monoclinic Li$_2$ZrO$_3$ (space group C2/c, monoclinic)
functional: r2SCAN
volume: 10 Å³/atom

Sc5Pb3 (space group P63/mcm)
functional: HSE06
energy of formation: -0.6 eV/atom
experiment: formation enthalpy -490 kJ/mol (give or take 0.03, by direct synthesis calorimetry)

Ni3Si (space group Pm-3m)
functional: LDA
isotropic shear modulus: 122 GPa
isotropic Young's modulus: 317 GPa
isotropic Poisson's ratio: 0.297
elastic constant C11: 374 GPa
elastic constant C12: 203 GPa
elastic constant C13: 203 GPa
experiment: Young's modulus 139.3 GPa

GdAgGe (space group P-62m)
functional: B3LYP
remark: in its own antiferromagnetic order
net moment: 0.0 μB/atom

hexagonal TiB$_2$
functional: BLYP
bulk modulus: 235 GPa
experiment: bulk modulus 251 GPa (298 K, adiabatic)

rock-salt LiCl (space group Fm$\bar{3}$m, cubic)
functional: r2SCAN+rVV10
TO phonon at Γ: 208 cm⁻¹
experiment: zone-centre TO phonon 191 cm⁻¹ (table mostly at 300 K)

fluorite CdF$_2$ (space group Fm$\bar{3}$m, cubic)
functional: optB88-vdW
remark: without LO-TO splitting
top optical phonon: 301 cm-1
experiment: highest zone-centre phonon 315 cm⁻¹ (300 K, Raman scattering)

δ-Y$_2$S$_3$
functional: revPBE
lattice constant a: 10.275 Å
lattice constant b: 4.071 Å
lattice constant c: 17.810 Å
cell angle β: 98.60 degrees

wurtzite BeO (space group P63mc), on the r2SCAN structure
functional: HSE06
calculated band gap: 9.6 eV
experiment: band gap 10.6 eV (wurtzite)

Mn3B4 (space group Immm)
functional: SCAN
lattice constant a: 2.936 Å
lattice constant b: 3.005 Å
lattice constant c: 12.822 Å
experiment: a = 2.96, b = 3.032, c = 12.86 Å (diffraction, on the paper's own axes)

Pb$_4$Ga$_4$GeS$_{12}$ (space group P$\bar{4}$2$_1$c, tetragonal)
functional: HSEsol
calculated least direct gap: 3.10 eV
experiment: band gap 2.28 eV (optical absorption edge)

B20 CrSi
functional: r2SCANh
lattice constant a: 4.639 Å
experiment: a = 4.607 Å (cubic T^4_1, powder, XRD)

K$_2$Au$_2$SnS$_4$ (space group P$\bar{1}$, triclinic)
functional: B3LYP
calculated least direct gap: 3.55 eV

PbHfO3 (space group Pbam)
functional: r2SCANh
lattice constant a: 5.863 Å
lattice constant b: 11.719 Å
lattice constant c: 8.174 Å
experiment: a = 5.84, b = 11.706, c = 8.175 Å (powder neutron diffraction, on the paper's own axes)

fcc Ir (space group Fm-3m)
functional: revPBE
lattice constant a: 3.882 Å
experiment: a = 3.839 Å (fcc, synthetic)

Ca2CuO3 (space group Immm)
functional: B3LYP
calculated band gap: 3.3 eV
experiment: band gap 1.7 eV (electron spectroscopy)

sulvanite Cu3NbSe4 (space group P-43m)
functional: PBE0
energy of formation: -0.7 eV/atom

LaAu (space group Pnma, orthorhombic)
functional: r2SCAN+D4
volume: 27 Å³/atom

Heusler Ni$_2$HfAl
functional: vdW-DF-cx
energy of formation: -0.6 eV/atom
experiment: formation enthalpy -232.8 kJ/mol (high-temperature direct synthesis calorimetry)

filled skutterudite CeFe4P12 (space group Im-3, cubic)
functional: r2SCAN+D3
elastic constant C33: 390 GPa
elastic constant C44: 144 GPa
elastic constant C66: 144 GPa

FeGe2 (space group I4/mcm)
functional: vdW-DF3-opt2
volume: 14 Å³/atom

Y$_2$Fe$_{14}$B (space group P4$_2$/mnm, tetragonal)
functional: RPBE
spin moment of Y: 0.27 μB
spin moment of Fe: 2.79 μB
spin moment of B: 0.17 μB
experiment: ordered moment 1.95 μB (for Fe, 4c site, neutron diffraction)

phenacite-type Li$_2$WO$_4$
functional: vdW-DF2
volume: 14 Å³/atom
experiment: volume 13.61 Å³/atom (diffraction)

SrCrO$_4$ (space group P2$_1$/c, monoclinic)
functional: revTPSS
energy of formation: -2.4 eV/atom
experiment: formation enthalpy -1435 kJ/mol (monoclinic)

marcasite-type CrSb$_2$
functional: r2SCAN+D3
remark: D3 may have made this false
volume: 23 Å³/atom
experiment: volume 22.59 Å³/atom (diffraction)

Pt$_2$Al$_3$ (space group P$\bar{3}$m1, trigonal)
functional: LAK
volume: 16 Å³/atom

zero-dimensional perovskite Cs$_4$PbBr$_6$ (space group R$\bar{3}$c, rhombohedral)
functional: PBEsol
remark: without LO-TO splitting
top optical phonon: 122 cm-1
experiment: Cs4PbBr6 (R-3c): highest zone-centre phonon 126 cm⁻¹ (film, Raman spectroscopy)

MnNi (space group P4/mmm, tetragonal)
functional: optB86b-vdW
lattice constant a: 2.525 Å
lattice constant c: 3.564 Å
experiment: a = 2.61, c = 3.49 Å (diffraction)

In$_2$BP$_3$O$_{12}$ (space group P6$_3$/m, hexagonal)
functional: r2SCAN+D4
volume: 12 Å³/atom
experiment: volume 12.42 Å³/atom (293 K, diffraction)

NaBa$_2$Cu$_3$S$_5$ (space group C2/m, monoclinic)
functional: optB88-vdW
lattice constant a: 16.538 Å
lattice constant b: 5.563 Å
lattice constant c: 10.370 Å
cell angle β: 98.50 degrees

ScSI (space group Pmmn, orthorhombic)
functional: PBE
energy of formation: -1.7 eV/atom

Cr3B4 (space group Immm)
functional: BLYP
energy of formation: -0.3 eV/atom
experiment: formation enthalpy -281.2 kJ/mol, or -0.4163 eV/atom (orthorhombic, 298 K)